Computed values

manganese thiophosphate (space group C2/m, No. 12) by r2SCAN+rVV10 (remark: not the ground state) -> highest spin magnetic moment among all atomic sites 4.382 μB; vs experiment: ordered moment = 4.43 μB (monoclinic layered, antiferromagnetic, for Mn, neutron powder diffraction)
CoMg3ZnO5 (space group Imm2) by PBE (remark: doubtful) -> electronic density of states near the Fermi level (within about 0.4 eV) 0.302 states/eV per atom, electron spin polarization in an energy window around EF -80.25 %
Ti2AlGaO6 (space group R3, No. 146) by SevenNet-0 (machine-learned potential) -> bulk elastic modulus 177 GPa
RuSi2 (space group Fm-3m, No. 225) by PBEsol -> electronic density of states near the Fermi level (within about 0.4 eV) 0.622 states/eV per atom
ordered AlSe0.5S0.5 (space group P-3m1, No. 164), isolated sheet, 3 ML by PBE+D3(BJ) (remark: doubtful) -> ionization potential (IP) 5.6 eV
WZrSi2, slab cut parallel to the (010) plane, approximately 10 Å thick, indexed in the ordered unit cell, with V on the outermost Zr sites by r2SCAN (remark: doubtful) -> work function 4.3 eV
NbWS4 (space group Pm, No. 6) by PBE+D3(BJ) -> electronic density of states near the Fermi level (within about 0.2 eV) 0.441 states/eV per atom
InGaS3 (space group R3c), (11-20) surface, 12.7 Å film by r2SCAN+D3(BJ) (remark: doubtful: the cells may differ in a second way, such as a distortion that only some of them made, so their differences needn't come from the stated change) -> calculated energy band gap 1.9 eV; vs experiment: bulk InGaS3 (P61): band gap = 2.73 eV (imaging spectroscopic ellipsometry)
WMo3TeS4Se3 (space group Pm, No. 6) by r2SCAN+rVV10 -> directional harmonic mean hole mass ⟨1/mh*⟩⁻¹ 0.940 m₀, WMo3S5Se3–WMo3Te5Se3 mixing energy (Pm endmembers as reference) 1.284 meV atom⁻¹
TiMo2SiC4 (space group P3m1, No. 156), molybdenum-site tantalum (Ta_Mo) (site 4 of 4), 25% Ta doping by vdW-DF-cx -> electronic density of states near the Fermi level (within about 0.4 eV) 0.488 states/eV per atom
PdPtTe2 (space group Pm, No. 6) by PET-OMat-S (machine-learned potential) -> bulk elastic modulus 82 GPa
ordered Sn0.25Ge0.125Si0.625 (space group Cmm2, No. 35), neutral silicon-on-tin antisite (Si_Sn), supercell size: 32 atoms by r2SCAN -> avg. 1NN radial relaxation around the defect (+ outward, − inward) -0.174 Å, maximum displacement of a host atom from its unrelaxed position 0.176 Å
LiMgFe4O8 (space group F-43m, No. 216) by r2SCAN (remark: not the ground state) -> electronic density of states near the Fermi level (within about 0.4 eV) 0.312 states/eV per atom, electron spin polarization in an energy window around EF 80.60 %, highest spin magnetic moment among all atomic sites 4.002 μB
In2Ga4AsSb5 (space group Pm, No. 6) by PET-MAD-S 1.6 (machine-learned potential) -> bulk elastic modulus 47 GPa
HfTaSe2Te2 (space group Pm, No. 6) by PET-OMAD-S (machine-learned potential) (remark: doubtful: it includes the strain energy of another functional's geometry) -> heat of formation -0.8 eV per atom
ThAl2 (space group P6/mmm), neutral Th interstitial, 36-atom cell by r2SCAN -> electronic density of states near the Fermi level (within about 0.4 eV) 0.556 states/eV per atom